{"compound": "BiNbSe4", "space_group": "P2/m", "system": "+1.5% biaxial strain in the (100) plane", "method": "PBE+D3(BJ)", "near-Fermi-level density of states (DOS, window half-width ≈ 0.2 eV) [states/eV per atom]": 0.208, "strain energy [meV atom⁻¹]": 3.730, "mean in-plane normal stress in the tension-positive convention [GPa]": 1.640}
{"compound": "As2BGa5N4", "space_group": "P3m1", "method": "DFT-r2SCAN", "theoretical density [g cm⁻³]": 5.800, "mean nearest-neighbour distance [angstrom]": 1.943, "unit-cell edge length a [angstrom]": 3.335, "c lattice constant [angstrom]": 16.80, "average distance from the B site to its first coordination shell [angstrom]": 1.586}
{"compound": "MoN4Zn3", "space_group": "Pmc2_1", "method": "DFT-PBEsol", "average volume per atom [Å³ per atom]": 12, "experiment": "MoN4Zn3 (Pmn21): volume = 12.33 Å³/atom (295 K, diffraction)"}
{"compound": "LiF", "space_group": "Fm-3m", "system": "+1% biaxial strain in the (001) plane, other dimensions held", "method": "GW (G₀W₀@PBE)", "calculated lowest direct band-gap energy E_dir [eV]": 13.13, "experiment": "unstrained LiF (Fm-3m): band gap = 13.7 eV (single crystal, direct)"}
{"compound": "NiCu2", "space_group": "C2/m", "method": "DFT-PBE", "heat of formation [eV per atom]": 0.0}
{"compound": "BaHfO2S", "space_group": "P4mm", "method": "revPBE", "average electron effective mass [m_0]": 0.57}
{"compound": "TaTi", "space_group": "P3m1", "method": "DFT-PBEsol", "average volume per atom [Å³ per atom]": 17}
{"compound": "Hf3TiCN3", "space_group": "P4mm", "system": "+1% biaxial strain in the (110) plane", "method": "DFT-r2SCAN", "unit-cell edge length a [angstrom]": 3.189, "c lattice constant [angstrom]": 9.055, "theoretical density [g cm⁻³]": 11.50, "mean nearest-neighbour distance [angstrom]": 2.189, "shortest C–neighbor distance in the first coordination shell [angstrom]": 2.172, "largest C–ligand distance in the first coordination shell [angstrom]": 2.272}
{"compound": "GaInO4Zn", "space_group": "R3m", "system": "+0.5% uniaxial strain along [11-20]", "method": "SevenNet-l3i5 (machine-learned potential)", "average volume per atom [Å³ per atom]": 12}
{"compound": "V3Fe3Co2", "space_group": "P-4m2", "system": "+1% biaxial strain in the (001) plane", "method": "DFT (LDA)", "near-Fermi-level density of states (DOS, window half-width ≈ 0.2 eV) [states/eV per atom]": 1.095, "DOS spin polarization near EF [%]": -10.37, "largest on-site spin moment [μ_B]": 2.037, "strain energy [meV atom⁻¹]": 1.884, "mean in-plane normal stress in the tension-positive convention [GPa]": 2.835}
{"compound": "CsNaCd8Sb6", "space_group": "Pmmm", "method": "MACE-MPA-0 (machine-learned potential)", "frequency of the lowest Γ-point optical mode (negative values denote imaginary frequencies) [cm⁻¹]": -57.12}
{"compound": "pyrite-type PdSe2", "system": "started as Pbca", "method": "r2SCAN+rVV10", "near-Fermi-level density of states (DOS, window half-width ≈ 0.4 eV) [states/eV per atom]": 0.538, "GH [GPa]": 18.63, "E_VRH [GPa]": 52.55, "elastic stiffness c11 [GPa]": 110.9, "elastic stiffness c12 [GPa]": 91.42, "elastic stiffness c44 [GPa]": 28.69}